Formula & Space group & System & Functional & Remark & Result & measured \\
\hline
nickel(II) chloride & P6_3mc, #186 & sheet, number of layers: 1 & LDA & - & maximum local spin moment 1.409 μB; orientationally averaged effective hole mass (harmonic average) 0.797 m₀ & - \\
Zr4AuGa & P4/mcc, #124 & - & r2SCAN+SOC & doubtful: it includes the strain energy of another functional's geometry & ΔH_f -0.5 eV/atom & - \\
HfTiMoPd & P4mm, #99 & - & BLYP & - & computed bandgap 0.0 eV & - \\
BaCu2Se2(11-20) surface & P-3m1, #164 & 4.2 Å thick layer & HISS+SOC & - & conduction band minimum below the vacuum level 1.8 eV & - \\
TaVRuAl(110) surface & F-43m, #216 & 8.7 Å thick layer & LDA & - & E_vac − E_F 4.7 eV & - \\
B5P3AsSb & R3m, #160 & S_P (site 3 of 3), site fraction 1/12 & optB88-vdW & doubtful: it includes the strain energy of another functional's geometry & substitution energy E_sub 1.2 eV & - \\
NiZnAs & F-43m, #216 & neutral Ni_As, supercell of 24 atoms & LAK & - & density of electronic states g(E) within roughly 0.4 eV on either side of the Fermi level 0.496 states/eV per atom & - \\
Ni5Ge(100) surface & C2/m, #12 & 11.0 Å thick layer & PET-OMat-S (machine-learned potential) & - & γ_surf 2.2 J/m² & - \\
Mo2Ir3B5 & Imm2, #44 & neutral V_B (site 3 of 3), supercell of 50 atoms & HSE06 & - & density of electronic states g(E) within roughly 0.4 eV on either side of the Fermi level 0.257 states/eV per atom & - \\
Fe4RhNi3 & Pmma, #51 & Co_Ni (site 3 of 3), site fraction 1/12 & r2SCAN & - & density of electronic states g(E) within roughly 0.4 eV on either side of the Fermi level 0.776 states/eV per atom; spin polarization near E_F -57.76 %; total spin moment m_s of the cell 56.98 μB; maximum local spin moment 2.943 μB & - \\
TiPt2Al & P4/mmm, #123 & neutral V_Ti, vs. pure elements, 32 atoms/cell & PBEsol & - & E_form 2.3 eV & - \\
La2PtSe & P6_3/mmc, #194 & neutral Pt_Se, supercell of 32 atoms & r2SCAN+SOC & - & density of electronic states g(E) within roughly 0.4 eV on either side of the Fermi level 0.608 states/eV per atom & - \\
Sr2Zn3SnGe4 & P-4m2, #115 & neutral Zn_Ge (site 1 of 3), supercell of 30 atoms & r2SCAN & - & mean outward relaxation of the nearest neighbours around the defect -0.026 Å; largest displacement of a host atom 0.100 Å & - \\
Hf3Co2Ga4 & P3, #143 & neutral V_Co (next to 6 Ga and 3 Hf), vs. pure elements, 27 atoms/cell & r2SCAN & - & E_form 1.4 eV & - \\
Y5AuSe4(100) surface & I4/m, #87 & 9.0 Å thick layer & HSE06 & doubtful: it includes the strain energy of another functional's geometry & γ_surf 1.0 J/m² & - \\
barium gallate & Ama2, #40 & - & DD-r2SCANH & - & computed maximum gap around the Fermi energy 6.332 eV; computed energy of the lowest unoccupied state relative to the highest occupied state 6.332 eV & - \\
ScRu2P2 & I4/mmm, #139 & - & PET-OMat-S (machine-learned potential) & - & K_0 184 GPa & - \\
BaIr2Sn2 & P4/nmm & (100) surface, 9.1 Å film & PET-MAD-S 1.6 (machine-learned potential) & - & γ_surf 0.9 J/m² & - \\
PtNi2Ga & I-4m2, #119 & - & HSE06 & - & computed bandgap 0.0 eV & - \\
CaGa4 & I4/mmm, #139 & Sr_Ca, site fraction 1/9 & PBEsol & - & density of electronic states g(E) within roughly 0.4 eV on either side of the Fermi level 0.254 states/eV per atom & - \\
NaCrF6 & Fm-3m, #225 & - & PBEsol & - & ΔH_f -2.4 eV/atom & - \\
CoNiAl12 & P-1 & - & vdW-DF3-opt2 & - & density of electronic states g(E) within roughly 0.4 eV on either side of the Fermi level 0.399 states/eV per atom & - \\
HfZr3Ni6 & Cm, #8 & - & PET-OMat-S (machine-learned potential) & - & K_0 150 GPa & - \\
Zr2Zn3Sn3 & Pmmm, #47 & - & r2SCAN & - & computed bandgap 0.0 eV & - \\
Ta3Ru4Al(11-20) surface & R-3m, #166 & 8.7 Å thick layer & r2SCAN & - & density of electronic states g(E) within roughly 0.2 eV on either side of the Fermi level 0.489 states/eV per atom & - \\
Ti2VSe6 & C2/m, #12 & sheet, 2-layer slab & r2SCAN+D3(BJ) & - & density of electronic states g(E) within roughly 0.2 eV on either side of the Fermi level 0.364 states/eV per atom; spin polarization near E_F 68.77 %; maximum local spin moment 1.459 μB & - \\
SrCu2Si2(100) surface & I4/mmm, #139 & 4.1 Å thick layer & r2SCAN+D3(BJ)-ATM+SOC & - & density of electronic states g(E) within roughly 0.2 eV on either side of the Fermi level 0.599 states/eV per atom & - \\
MgLa14Bi & P4/mmm, #123 & neutral Mg_La (site 5 of 5), vs. pure elements, 32 atoms/cell & LDA & doubtful: it includes the strain energy of another functional's geometry & E_form 0.3 eV & - \\
zinc telluride & P6_422, #181 & Si_Zn, x_Si = 16.7% & vdW-DF & - & computed maximum gap around the Fermi energy 0.711 eV; computed energy of the lowest unoccupied state relative to the highest occupied state 0.711 eV & undoped ZnTe (F-43m): band gap 2.26 eV \\
Cd2OS & I-42d, #122 & P_S, x_P = 25% & r2SCAN & - & cell parameter a 5.564 Å; unit-cell parameter c 10.61 Å; average distance from the dopant site to its 4 nearest neighbors 2.532 Å; volume change per atom 0.320 % & - \\
TiMoSi & P31m & Hf substituting for Ti, 1 in 9 & HSE06 & - & substitution energy E_sub 0.1 eV & - \\
HfScNbB6 & P-6m2 & - & r2SCAN & - & cell volume per atom 10 Å3/atom & - \\